Computed values

Within r²SCAN, Mg₂Cd₃S₄Se [#44] (+0.75% equibiaxial strain in (001)) is found to have a d_max from Se to its first coordination shell of 2.637 Å and a relative change in the (001) interplanar spacing of -1.144 %. GaNbO4 [Pnc2] was studied in PET-OMAD-S (machine-learned potential), where its volume per atom equals 10.6 A^3/atom. In the lab, GaNbO4 (C2) shows a volume of 12.59 Å³/atom (diffraction). Within PBEsol, Zr₂Sn [#140] is found to have an incompressibility of 112 GPa. MgLaCuZn [#216] (with the lattice vectors of MgScCuZn) was studied in PBEsol, where its room-temperature resistivity equals 21.5 μΩ-cm. Within PET-OMat-S (machine-learned potential), Ga₄PAsSb₂ [#25] (remark: without LO-TO splitting) is found to have a highest phonon wavenumber at q = 0 (without LO–TO splitting) of 309 1/cm. Within r2SCAN+D3(BJ), SnWS₄ [#187] is found to have a density ρ of 5.904 g/cm^3, a mean distance to the closest neighbouring atom of 2.495 Å, a lattice parameter a of 3.368 Å, a c-axis lattice parameter of 12.34 Å and a mean Sn-site bond distance (CN = 6) of 2.535 Å. Within HSE06, CaCdBr₂ [#166] is found to have a calculated VBM–CBM gap of 2.20 eV. Within r2SCAN+rVV10, Zr₃S₂ [#139] is found to have a near-Fermi-level density of states (DOS, window half-width ≈ 0.4 eV) of 0.471 states/eV per atom.